Within r2SCAN meta-GGA, trigonal Hf3Mo2CrN6 (P3m1, #156) (remark: not the ground state) is found to have a net magnetic moment μ of 0.2 μB/atom.
LaNiGa2 (Cmmm) (at 3 GPa) was studied in DFT (PBEsol), where its density of electronic states g(E) within roughly 0.2 eV on either side of the Fermi level equals 0.708 states/eV per atom.
Within DFT (PBEsol), hexagonal Mg2Cu (P6222, #180) is found to have a unit-cell edge length a of 5.218 Å, a c-axis lattice parameter of 13.46 Å, a ρ of 3.520 g/cc and a mean nearest-neighbour (NN) spacing of 2.673 Å.
rhombohedral LuIn2GaO6 (R3, #146) was studied in vdW-DF2, where its electron effective mass equals 0.24 m_0.
Within DFT-LDA, trigonal InB3N2P2 (P3m1, #156) is found to have a cell volume per atom of 13 Å^3/atom.
Within PBE+D3(BJ), InNbS4 (P-6m2) (+3% uniaxial strain along [11-20]) is found to have a cell volume per atom of 20 Å^3/atom.
Measurements on Cd2ZnSe3 (alloy, P63mc) find a band gap of 1.99 eV (295 K, photoluminescence). tetragonal Cd2ZnSe3 (I-4m2, #119) was studied in MS2, where its calculated Eg (direct) equals 1.057 eV.
beta-Si3N4 (P63/m) (+3.6% uniaxial strain along [11-20], other dimensions held) was studied in DFT (PBEsol), where its mean nearest-neighbour (NN) spacing equals 1.754 Å, its distance from nitrogen to the closest atom in its first coordination shell equals 1.748 Å and its longest N–X distance (X = first-shell neighbor) equals 1.772 Å.
Within DFT (PBE), tetragonal In2WO6 (P42/mnm, #136) (+2% biaxial strain in the (001) plane, other dimensions held) is found to have a lowest zone-center optical phonon frequency (negative if imaginary) of 50.00 1/cm.
trigonal MgCd2Zn5Se8 (P3m1, #156) was studied in DFT (PBE), where its electron effective mass equals 0.09 m_0.
Cu2Zn3O5 (R3m) was studied in SevenNet-0 (machine-learned potential), where its G_VRH equals 26.18 GPa, its isotropic Young's modulus in the Voigt–Reuss–Hill (VRH) scheme equals 73.48 GPa, its C11 equals 182.3 GPa, its C12 equals 116.4 GPa, its C13 equals 92.35 GPa and its C33 equals 177.6 GPa.
rhombohedral zinc metastannate (R32, #155) (+2.4% biaxial strain in the (0001) plane) was studied in DFT (PBE), where its cell volume per atom equals 12 Å^3/atom.
Within DFT (PBE), hexagonal TaNbP2 (P-6m2, #187) is found to have a K0 of 193 GPa.
Within HSE06@PBE, rhombohedral InAl3O6 (R-3, #148) (R-3 order with 50% unlike pairs) is found to have a calculated band gap Eg of 5.2 eV.
Within DFT (PBEsol), trigonal Ge5Si7 (P3m1, #156) (-2% uniaxial strain along [1-100]) is found to have an average strain perpendicular to the loading direction of 0.430 %.
LaSi2 (I4/mmm) was studied in DFT (PBEsol) (remark: without LO-TO splitting), where its top zone-centre optical mode equals 478 1/cm.
Within DFT-LDA, SnSi3C4 (P-43m) (+0.5% uniaxial strain along [111]) is found to have a calculated band gap Eg of 1.7 eV.
rhombohedral SnGeSe2 (R-3m, #166) (+0.5% biaxial strain in the (0001) plane) was studied in r2SCAN meta-GGA, where its E_strained − E_unstrained equals 0.356 meV atom⁻¹ and its average of the two in-plane principal stresses (tension taken as positive) equals 0.461 GPa.
Within LDA (VWN), hexagonal CoNi4Pd5 (P-6m2, #187) is found to have a density of electronic states g(E) within roughly 0.2 eV on either side of the Fermi level of 1.710 states/eV per atom, a degree of spin polarisation around EF of -78.46 % and a maximum local spin moment of 1.925 μ_B.
tetragonal VFe2Co (P4/mmm, #123) (+0.75% uniaxial strain along [100]) was studied in DFT (PBEsol) (remark: doubtful), where its c-axis lattice parameter equals 5.425 Å, its ρ equals 8.236 g/cc, its mean nearest-neighbour (NN) spacing equals 2.440 Å, its distance from cobalt to the closest atom in its first coordination shell equals 2.443 Å, its longest Co–X distance (X = first-shell neighbor) equals 2.885 Å and its average strain perpendicular to the loading direction equals -0.272 %.
Within r2SCANh, rhombohedral Be3CdS3Se (R3m, #160) is found to have a calculated Eg (direct) of 2.003 eV.
monoclinic Co2InSb (P21, #4) was studied in DFT (PBEsol), where its cell volume per atom equals 15 Å^3/atom.
Within PET-MAD-S 1.6+D3(BJ) (machine-learned potential), monoclinic Ga3AlO6 (Cm, #8) (+0.8% uniaxial strain along [010]) is found to have a cell volume per atom of 10 Å^3/atom.
Within TPSS, Ca2CuO2Cl2 (I4/mmm) (remark: doubtful: it includes the strain energy of another functional's geometry) is found to have an E_f of -2.1 eV atom⁻¹.